Q: What does HSE06@PBE give for orthorhombic ZnAs?
A: The calculated bandgap is 0.91 eV.
Experiment gives ZnAs (Pbca) a band gap of 0.9 eV (diffuse reflectance).

Task: estimate the GW (G0W0 from PBE) result for Tl3AsSe3 [R3m].
Answer: calculated bandgap 1.23 eV
In experiments on it, the band gap is 1.3 eV.

Task: estimate the RPBE result for the (010) surface of SiO2 [Cc] (4.4-Å-thick slab).
Answer: calculated bandgap 5.88 eV
Experimentally, bulk SiO2 (phase not stated) has a band gap of 9.0 eV (indirect).

Task: estimate the HSE06@PBE result for the (001) surface of orthorhombic MgSiO3 perovskite (7.1-Å-thick slab).
Answer: calculated bandgap 5.29 eV
When bulk MgSiO3 (enstatite, Pbca) is measured, the band gap is 8.8 eV (300 K, normal-incidence specular reflectance).

Q: What does HSE06@PBE give for the (10-10) surface of wurtzite CdTe [P6_3mc] (15.9-Å-thick slab)?
A: The calculated bandgap is 1.85 eV.
When CdTe (P63mc) is measured, the band gap is 1.47 eV (film, UV-Vis absorption).

Task: estimate the HSE06@PBE result for Zr3N4 [Fd-3m].
Answer: calculated bandgap 1.76 eV
When Zr3N4 (cubic Th3P4 type, I-43d) is measured, the band gap is 1.6 eV (direct; spectroscopy combined with theory, soft X-ray spectroscopy).

Q: What does r²SCAN give for the (110) surface of MgAg2Cd [Fm-3m] (4.7 Å film)?
A: The calculated bandgap is 0.00 eV.

Task: estimate the HSE result for β-MoSi2 [P6222].
Answer: calculated bandgap 0.54 eV

Task: estimate the revTPSS result for YS [Immm].
Answer: calculated bandgap 0.00 eV
As measured, YS (Fm-3m) has a band gap of 0 eV (a metal, no gap).

Q: What does GGA-PBE give for ordered Zr0.5Hf0.5O2 [Cmmm]?
A: The calculated bandgap is 3.51 eV.

Q: What does PBE+D3(BJ) give for Ga6Te2SSe3 [P321]?
A: The calculated bandgap is 0.63 eV.

Q: What does HSE give for a 2D slab of Sb4SSeTe4 [C2/m] (2 ML)?
A: The calculated bandgap is 0.67 eV.